TiSn2C3 (space group P3m1)
functional: DFT (PBE)
remark: doubtful: it includes the strain energy of another functional's geometry
formation energy: 1.08 eV/atom

vanadium(V) sulfide (V2S5) (space group P2/m, no. 10), at 1.5 gigapascals
functional: PET-OMat-S (machine-learned potential)
enthalpy relative to the I4/mmm structure: -141.6 meV/atom

caesium lead chloride (CsPbCl3) (space group R3m, no. 160), +1% (0001) biaxial strain, out-of-plane dimension fixed
functional: SevenNet-l3i5 (machine-learned potential)
remark: without LO-TO splitting
highest zone-center phonon: 102 cm-1

SnSiO4 (space group P2, no. 3), (100) plane strained biaxially by -2.4%
functional: DFT (PBEsol)
electron effective mass: 0.43 m_e

Mo2Se3Te (space group P3m1), -0.75% biaxial strain in the (0001) plane
functional: PET-OMat-S+D3(BJ) (machine-learned potential)
volume: 20.6 Å³/atom

Co3Gd2Si5 (space group Ibam, no. 72)
functional: PBE+U
lattice constant a: 9.552 Å
lattice constant b: 11.35 Å
lattice constant c: 5.573 Å

copper monofluoride (CuF) (space group P63mc, no. 186)
functional: DFT (PBEsol)
volume: 11.2 Å³/atom

HfGeTe4 (space group Cmc21, no. 36), (010) plane strained biaxially by +1.5%
functional: vdW-DF-cx
remark: doubtful: the gap is so narrow that the bands may be crossed or inverted
calculated band gap: 0.14 eV
measured: unstrained HfGeTe4 (Cmc21): optical gap 0.6 eV (assuming an indirect gap, at room temperature, from a Tauc plot of absorption)